Computed values

LaLuO3 (space group P3m1), +1.5% uniaxial strain along [11-20]; PBEsol; lowest ω_opt(Γ) (< 0 if imaginary) 99.92 1/cm
InGaO3 (space group Cm), [010] axis strained uniaxially by +2%; PET-MAD-S 1.6 (machine-learned potential); mean atomic volume 12.0 Å³ per atom; vs lab value: unstrained InGaO3 (P63/mmc): volume = 11.42 Å³/atom (diffraction)
WO3 (space group Cmcm); r²SCANh; computed lowest direct bandgap 2.776 eV; vs lab value: WO3 (P21/c): smallest direct gap = 3.5 eV (direct optical gap, photoelectrochemical)
Cd2TeSe (space group Cm), [010] axis strained uniaxially by -3%; r2SCAN; mean atomic volume 31.7 Å³ per atom
CsCl-type HfPt; r²SCAN+rVV10; density of electronic states g(E) within roughly 0.2 eV on either side of the Fermi level 0.721 states/eV per atom; average band velocity magnitude at E_F 6.779 10⁵ m/s
LaAuO2 (space group R-3m), pressurized to 10 GPa; PBEsol; lowest ω_opt(Γ) (< 0 if imaginary) 82.02 1/cm; average high-frequency dielectric constant 5.577; zero-frequency electronic refractive index (directional average) 2.361
ScGe2TaO6 (space group Fm-3m); r2SCAN (remark: doubtful); harmonic mean of the directional hole effective masses 1.582 m0
SnSi4C5 (space group Imm2), -0.5% biaxial strain in the (001) plane; HSE06@PBE; computed band gap 1.66 eV
Pd3Bi2Te2 (space group R-3m); PBEsol; computed band gap 0.00 eV
CuNiO2 (space group Pmmm); PBE; magnetic moment 0.00 μB/atom
germanium monosulfide, two-dimensional crystal; LDA; E_vac − E_VBM 5.01 eV
CaZnO2 (space group P3m1), in the CdZnO2 lattice; PBE; average nearest-neighbor distance 2.062 Å; ⟨d⟩ from the Ca site to its 4 NNs 2.197 Å